| crystal | space group | system | functional | remark | result | observed |
|---|---|---|---|---|---|---|
| Ca11Al14O32 | C2 | - | DFT (r2SCAN) | - | net moment 0.00 μB per atom | - |
| LiHgAsO4 | I-4 | - | DFT (r2SCAN) | - | mean electron mass 0.49 electron masses | - |
| Ca3ZrTi2(BO3)6 | P-3 | - | DFT (r2SCAN) | - | volume 10.7 Å³ per atom | - |
| NbIrSi | P-62m | no spin | DFT (r2SCAN) | - | volume 14.8 Å³ per atom | NbIrSi (Pnma): volume = 14.76 Å³/atom (diffraction) |
| MgCd2S3 | Cmc21, No. 36 | - | r2SCAN+rVV10 | - | calculated gap's slope with the logarithm of the volume -3.25 eV; gap's slope with pressure 52.3 meV per GPa; calculated least direct gap's slope with the logarithm of the volume -3.25 eV | - |
| Rh3Zn2Ga | Cmmm, No. 65 | - | DFT (r2SCAN) | - | calculated band gap 0.00 eV | - |
| Er2Si2O7 | C2/m | - | hybrid DFT (HSE06) | 4f moments left out | net moment 0.00 μB per atom | - |
| famatinite Cu3SbS4 (112) | - | - | RPA, on RPBE's structures | - | adsorption energy of OH in the RPA 0.46 eV | - |
| scheelite-type HfGeO4 | - | In_Ge | the study of a defect (r2SCAN, along one configuration coordinate) | - | width of the defect's emission band at half its height, at 300 K 0.65 eV; defect's Huang-Rhys factor 19.3 | - |
| TiFe31Pd32 | I4/mmm, No. 139 | - | DFT (r2SCAN) | - | density 9.79 g/cm³; energy above competing phases 18 meV/atom; cohesive energy 4.52 eV/atom; states at Fermi level 0.60 per eV per atom | - |
| ZrAuAl | P63mc | (0001) surface | DFT (r2SCAN) | - | surface energy 1.76 J/m² | - |
| Sc3PtZn2 | P-3m1, No. 164 | - | DFT (r2SCAN) | - | bulk modulus 103 GPa | - |
| ordered InAs0.25P0.75 | Amm2, No. 38 | - | r2SCAN+rVV10 | - | density 4.98 g/cm³; energy above competing phases 4 meV/atom; cohesive energy 3.38 eV/atom | - |
| ZnGaSnSb3 | Imm2 | - | r2SCAN+rVV10 | - | elongation of the equilibrium shape 1.03; flatness of the equilibrium shape 1.01; share of the equilibrium shape on its main form of face 25 %; mean surface energy of the equilibrium shape 0.648 J/m²; formation energy of a 5 nm particle 0.060 eV per atom; sphericity of the equilibrium shape 0.97 | - |
| Ca15MgGe16N32 | I-4 | - | r2SCANh | - | calculated band gap with spin-orbit coupling 3.96 eV; density 4.47 g/cm³; energy above competing phases 20 meV/atom | - |
| Ba4CoO6 | R-3c, No. 167 | - | DFT (r2SCAN) | - | shear modulus 41 GPa; Young's modulus 105 GPa | - |
| Pr7UN8 | Fm-3m, No. 225 | - | r2SCAN+rVV10 | - | volume 17.0 Å³ per atom | - |
| Ca2SeI2 (0001) | R-3m, No. 166 | - | r2SCAN+rVV10 | - | semilocal electron affinity 3.56 eV; semilocal ionisation energy 6.61 eV | - |
| Hf3SiC (130) | Cmcm, No. 63 | - | RPBE | - | adsorption energy of H by RPBE -1.25 eV | - |
| CuS2 | Pnnm, No. 58 | - | DFT (r2SCAN) | - | bulk modulus 87 GPa | CuS2 (Pa-3): bulk modulus = 99 GPa (powder, synchrotron X-ray diffraction in a diamond anvil cell to 29.6 GPa) |
| MgV3O6 | C2/m | - | DFT (r2SCAN) | - | volume 10.0 Å³ per atom | - |
| Pd4Au3Zn (100) | I4/mmm, No. 139 | - | DFT (r2SCAN) | on (100), with the saddle 0.53 eV below the gas | barrier to splitting gaseous H2S in r2SCAN 0.00 eV | - |
| Ir2Al3 (110) | Immm, No. 71 | - | DFT (r2SCAN) | - | surface energy 1.42 J/m² | - |
| CaZnSn | P63mc, No. 186 | - | DFT (r2SCAN) | - | energy of formation -0.59 eV per atom | - |